With DD-RSH-CAM+SOC, we obtain for YAgTe2 (P2/m) a calculated energy band gap of 1.3 eV.
With vdW-DF, we obtain for V₅Pd (Cmmm) a calculated energy band gap of 0.0 eV.
With DFT-HSE06, we obtain for ordered BeCd₀.₅Hg₀.₅Te₂ (I4̄) a calculated energy band gap of 2.0 eV.
With DFT-HSE06, we obtain for Cu3TaSeS2Te (Cm) a calculated energy band gap of 2.3 eV.
Calculations on BeZn2CdTe4 (P-42m) with HISS yield a calculated energy band gap of 2.6 eV.
With DD-RSH-CAM, we obtain for antimony trioxide (Sb₂O₃) (P2₁/c) (ε_biax = -3.6% in the (010) plane) a calculated energy band gap of 3.7 eV. As measured, unstrained Sb2O3 (phase not stated) has a band gap of 4.2 eV.
Calculations on rhombohedral antimony (R3̄m) (biaxially strained by +3% in the (101̄0) plane, cell otherwise fixed) with HSE12s yield a calculated energy band gap of 0.0 eV. Experimentally, unstrained Sb (amorphous) has a band gap of 0.1 eV.
With r²SCAN+SOC, we obtain for InBSb₂ (R3m) a calculated energy band gap of 0.0 eV.
Calculations on ZrTiMo (I4mm) with DFT-PBEsol yield a calculated energy band gap of 0.0 eV.
Calculations on ordered Sr₀.₂₅Ca₀.₇₅F₂ (Pm3̄m) with evGW@r²SCAN yield a calculated energy band gap of 11.9 eV.
Calculations on GeS (Pmn21) with DFT-HSE06 yield a calculated energy band gap of 1.2 eV. Measurements on GeS (orthorhombic, Pnma) find a band gap of 1.8 eV.
Calculations on Cs₂K₂OIBr (I4mm) (fixed Cs₂Rb₂OIBr cell) with GW (G₀W₀@PBEsol) yield a calculated energy band gap of 2.8 eV.
With RS-DDH, we obtain for Cs₂TiSe₃ (Cmcm) (ε_biax = +1% in the (010) plane) a calculated energy band gap of 2.4 eV.
With PBE0, we obtain for ilmenite sodium niobate (biaxially strained by +2% in the (0001) plane, cell otherwise fixed) a calculated energy band gap of 6.3 eV. As measured, NaNbO3 (Pbcm) has an optical gap of 3.5 eV (at an unstated temperature, by electron energy-loss spectroscopy, on a polycrystal).
Calculations on ordered ZnS₀.₅Se₀.₂₅Te₀.₂₅ (P3m1) with DFT-HSE06 yield a calculated energy band gap of 1.2 eV.
With WC, we obtain for LiTiPtAl (F4̄3m) (fixed LiTiPtIn cell) a calculated energy band gap of 0.9 eV.
Calculations on Be₂F₃I (Cm) with DD-RSH-CAM yield a calculated energy band gap of 8.5 eV.
With DFT (LDA), we obtain for HfNbBN (R3m) a calculated energy band gap of 0.0 eV.
With DFT-HSE06, we obtain for ordered W₁.₅Mo₀.₅Co (Fmm2) (fixed Nb₃MoCo₂ cell) a calculated energy band gap of 0.0 eV.
Calculations on ordered In₀.₈Al₀.₂P₀.₄As₀.₆ (R3m) with r²SCAN+D3(BJ)-ATM yield a calculated energy band gap of 0.8 eV.
Calculations on ordered AgBTe₁.₅Se₀.₅ (C2) with DFT-r2SCAN yield a calculated energy band gap of 1.4 eV.
Calculations on Al₂NP (Pmn2₁) (at a pressure of 3 GPa) with B3LYP yield a calculated energy band gap of 1.7 eV.
Calculations on Lu₂C₃N₆ (R32) (biaxially strained by +2.25% in the (101̄0) plane, cell otherwise fixed) with DFT-HSE06 yield a calculated energy band gap of 4.8 eV.
Calculations on LuH₂I (R3̄m) with optB88-vdW yield a calculated energy band gap of 1.5 eV.
With HSE06+D3(BJ), we obtain for Po₃SeS₅ (P1) a calculated energy band gap of 1.4 eV.
Calculations on Na₂CaHfTe₄ (P2/m) (at a pressure of 2 GPa) with revM11 yield a calculated energy band gap of 5.2 eV.
With MS-B86bl, we obtain for PdB3 (P-6m2) a calculated energy band gap of 0.0 eV.
With vdW-DF3-opt2, we obtain for As2Se3 (C2/m) (-1.5% uniaxial strain along [100]) a calculated energy band gap of 0.6 eV. As measured, unstrained As2Se3 (amorphous) has an optical gap of 1.76 eV (Tauc plot).
Calculations on Rb₃AgF₄ (Immm) with DFT (LDA) yield a calculated energy band gap of 2.0 eV.
With N12-SX, we obtain for MgY₂Rh₂ (Immm) (at a pressure of 6 GPa) a calculated energy band gap of 0.0 eV.
With DFT-r2SCAN, we obtain for CaInICl₂ (Cmc2₁) a calculated energy band gap of 3.3 eV.
Calculations on AgGaSe2O8 (C2/m) (-3% biaxial strain in the (001) plane, other dimensions held) with DFT-r2SCAN (remark: doubtful: two programs disagree under PBEsol) yield a calculated energy band gap of 1.9 eV.